DFT results

Formula & Space group & System & Functional & Remark & Result & measured \\
\hline
Hf2TiS2Se4 & P3m1 & - & HSE06+D3 & - & mean atomic volume 23.6 A^3/atom & - \\
L21 NbCo$_{2}$Al & - & - & vdW-DF-cx & - & density of states within about 0.2 eV of the Fermi energy 0.401 states/eV per atom; average v$_{F}$ 2.880 10⁵ m/s; near-E$_{F}$ spin polarization 35.06 %; max. atomic spin moment m$_{s}$ 0.995 Bohr magnetons & ordered moment = 0.67 μB (for Co) \\
ScNi2 & Fd-3m & - & LDA & - & formation energy from the elements -0.58 eV atom⁻¹ & formation enthalpy = -129 kJ/mol (give or take 0.024, by direct synthesis calorimetry) \\
Ca$_{3}$FeRuO$_{8}$ & No. 160 & - & r2SCAN & - & density of states within about 0.4 eV of the Fermi energy 0.329 states/eV per atom; near-E$_{F}$ spin polarization 0.88 %; max. atomic spin moment m$_{s}$ 3.207 Bohr magnetons & - \\
YPt$_{2}$Ge$_{2}$ & No. 129 & - & PET-OMat-S (machine-learned potential) & doubtful: it relaxed to a cell whose proportions differ from the given one's by over 8% & bulk modulus K 126 GPa & - \\
TaC$_{2}$ & No. 191 & on the lattice of TaB2 & MS1 & - & density of states within about 0.2 eV of the Fermi energy 0.450 states/eV per atom; average v$_{F}$ 8.391 10⁵ m/s & - \\
Ti$_{2}$CoAl$_{3}$ & No. 65 & - & PBEsol+SOC & - & magnetic moment 0.16 μB/atom & - \\
Ba$_{4}$TiRu$_{3}$O$_{12}$ & No. 166 & - & MACE-MPA-0 (machine-learned potential) & - & bulk modulus K 107 GPa & - \\
Au$_{6}$In$_{2}$Ag & No. 12 & - & BEEF-vdW & - & density of states within about 0.2 eV of the Fermi energy 0.272 states/eV per atom & - \\
vacancy-ordered double perovskite Cs$_{2}$PtI$_{6}$ & - & +1.5% biaxial strain in the (111) plane, other dimensions held & r2SCAN & - & mean nearest-neighbor separation 3.015 Å; min. Pt–1NN distance 2.702 Å; longest Pt bond length in the first coordination shell 2.702 Å & - \\
LaFCl$_{2}$ & No. 194 & - & rev-vdW-DF2 & - & formation energy from the elements -3.18 eV atom⁻¹ & - \\
FeSi5 & I4/mcm & -1% biaxial strain in the (001) plane & HSE06 & - & mean atomic volume 12.6 A^3/atom & - \\
SiO2 & P6322 & -1.6% uniaxial strain along [11-20] & r2SCAN & - & lowest photon energy hν with α ≥ 10 μm⁻¹ 8.515 eV; reflectance (589 nm) 3.410 %; optical constant n at 589 nm 1.453; k at 589 nm 0.000; optical constant n at 193 nm 1.564; k at 193 nm 0.000 & unstrained SiO2 (amorphous, fused silica): refractive index = 1.459 (fiber) \\
Sc$_{3}$CrN & No. 221 & - & MS2 & not the ground state & density of states within about 0.2 eV of the Fermi energy 0.634 states/eV per atom; near-E$_{F}$ spin polarization -19.07 %; max. atomic spin moment m$_{s}$ 3.935 Bohr magnetons & - \\
SeS & No. 1 & at 3 GPa & HSE06+D3 & doubtful & orientationally averaged effective hole mass (harmonic average) 0.433 m₀ & - \\
W$_{3}$MoSe$_{2}$Te$_{6}$ & No. 156 & - & HSE12 & - & calculated band gap E$_{g}$ 0.73 eV & - \\
Fe$_{3}$Rh$_{2}$PtNi$_{2}$ & No. 8 & - & HSE06 & - & magnetic moment 1.75 μB/atom & - \\
Ta2Au & C2/m & - & PBEsol & - & calculated band gap E$_{g}$ 0.00 eV & - \\
MnFeNi$_{4}$ & No. 47 & - & PBEsol+DMFT & - & maximum long-time d-shell magnetic moment in the paramagnetic phase 2.835 Bohr magnetons; largest equal-time local magnetic moment of any d shell 3.189 Bohr magnetons & - \\
AlBiO$_{3}$ & No. 12 & +2% biaxial strain in the (001) plane & r²SCAN+D3(BJ) & - & electron band mass 0.75 m₀ & - \\
InAl$_{2}$GaP$_{3}$Sb & No. 44 & - & PBEsol & - & orientationally averaged effective hole mass (harmonic average) 0.206 m₀; energy relative to the Pm ordering -1.588 meV atom⁻¹ & - \\
SrHgIn$_{3}$ & No. 107 & on the lattice of SrCuIn3 & TM & - & density of states within about 0.2 eV of the Fermi energy 0.269 states/eV per atom & - \\
CCl$_{3}$F$_{3}$Si & No. 12 & at 2 GPa & LDA & - & calculated band gap E$_{g}$ 5.43 eV & - \\
MgZn$_{3}$Hg$_{2}$Te$_{6}$ & No. 5 & - & PET-OMat-S (machine-learned potential) & - & formation energy from the elements -0.43 eV atom⁻¹ & - \\